Calculated properties

According to SevenNet-0 (machine-learned potential), HgIn2S4 (space group I-4) (at 2 GPa) has a mean atomic volume of 25.6 Å3/atom. When HgIn2S4 (Fd-3m) at ambient pressure is measured, the volume is 22.57 Å³/atom (diffraction).
At the PBEsol level, Ge₉C (space group Cm) shows a mean density of states in a window of roughly ±0.2 eV centred on EF of 0.067 states/eV per atom.
According to PBE, intermetallic AuAgHg₆ (space group R3̄m) has a mean density of states in a window of roughly ±0.2 eV centred on EF of 0.321 states/eV per atom.
At the LDA level, ordered AuInS₀.₅Se₁.₅ (space group C2) shows a mean atomic volume of 24.2 Å3/atom.
At the SevenNet-0 (machine-learned potential) level, PtAgCu2 (space group P2/m) shows a lowest ω_opt(Γ) (< 0 if imaginary) of 16.05 cm⁻¹.
According to PBEsol, WN (tungsten mononitride) (space group P6₃mc) has a mean atomic volume of 11.6 Å3/atom. In experiments on WN (P-6m2), the volume is 10.23 Å³/atom (diffraction).
At the PBEsol level, NaBiTi2O6 (space group P4mm) shows a heat of formation of -2.52 eV per atom.
At the PET-OMat-S (machine-learned potential) level, ordered Mg₀.₅Zn₀.₅Se₀.₅Te₀.₅ (space group Pmm2) shows a mean atomic volume of 28.5 Å3/atom.
According to PBEsol0, tetragonal lead titanate (+1.5% uniaxial strain along [110], other dimensions held) has a calculated lowest direct bandgap of 4.581 eV.
According to PBEsol, rock-salt lithium hydride has a mean atomic volume of 7.9 Å3/atom. Measurements on it find a volume of 8.16 Å³/atom (diffraction).
According to PBEsol, intermetallic AgIn (space group P3m1) (+1.6% uniaxial strain along [0001], other dimensions held) has a Fermi velocity averaged over the Fermi surface of 9.279 10⁵ m/s, a strain energy per atom of 1.640 meV/atom and a uniaxial normal stress (compression negative) of 1.545 GPa.
According to PBE, Ni₃O₄ (nickel oxide) (space group Fd3̄m) (+2.4% shear strain between [001] and [110]) has a mean density of states in a window of roughly ±0.4 eV centred on EF of 0.619 states/eV per atom.